Crystal & Space group & Case & Method & Result & measured \\
\hline
AlB2-type ScZn$_2$ & - & -3% biaxial strain in the (0001) plane, other dimensions held & PBEsol & average DOS within approximately ±0.2 eV of the Fermi level 0.656 states/eV per atom; ⟨v$_F$⟩ 4.789 10⁵ m/s; E$_{strain}$ 26.79 meV atom⁻¹; half-trace of the in-plane stress tensor (compression negative) -8.832 GPa & - \\
ordered Mg$_{0.5}$Zn$_{0.5}$O & No. 164 & +0.5% uniaxial strain along [0001] & HSE06 & calculated band gap 3.69 eV & Mg0.5Zn0.5O (alloy, P63mc): band gap 4.5 eV (film) \\